Calculated properties

KBa4B3N6 (space group Im-3m) by r²SCAN -> mean atomic volume 18.6 Å^3/atom
BeIn2Te4 (space group I-4, #82) by r2SCAN+rVV10 -> mean atomic volume 31.6 Å^3/atom
Hf5CoSn3 (space group P63/mcm) by r²SCAN -> mean atomic volume 20.4 Å^3/atom
C14 TiZn2 (space group P63/mmc, #194) by revTPSS -> mean atomic volume 14.4 Å^3/atom; vs measured: volume = 15.19 Å³/atom (diffraction)
NbNiAs2 (space group Pnma, #62) by r2SCAN+rVV10 -> mean atomic volume 15.3 Å^3/atom; vs measured: volume = 15.42 Å³/atom (diffraction)
Zr2S (space group Pnnm, #58) by PBEsol -> mean atomic volume 18.0 Å^3/atom
Ga4Ge3O12 (space group P-1, #2) by r2SCAN+rVV10 -> mean atomic volume 9.7 Å^3/atom
SrPb2SnTe4 (space group R-3m, #166) by HSEsol -> mean atomic volume 33.6 Å^3/atom
YMn7O12 (space group Im-3, #204) by r2SCAN+U -> mean atomic volume 10.3 Å^3/atom
BiV2O6 (space group P-1, #2) by r2SCAN+U -> mean atomic volume 12.5 Å^3/atom
KSrPS4 (space group Pnma, #62) by r2SCAN+rVV10 -> mean atomic volume 25.8 Å^3/atom; vs measured: volume = 26.11 Å³/atom (220 K, diffraction)
CaMgAl (space group Imma, #74) by r2SCAN+rVV10 -> mean atomic volume 24.1 Å^3/atom
antifluorite K2O by r²SCAN -> mean atomic volume 21.5 Å^3/atom; vs measured: volume = 22.22 Å³/atom (diffraction)
Zr3V4Fe2 (space group P-1, #2) by PBEsol -> mean atomic volume 15.1 Å^3/atom
CuGaOS (space group P21/c, #14) by r²SCAN -> mean atomic volume 16.8 Å^3/atom
Y3CdN (space group Imma, #74) by r²SCAN -> mean atomic volume 22.3 Å^3/atom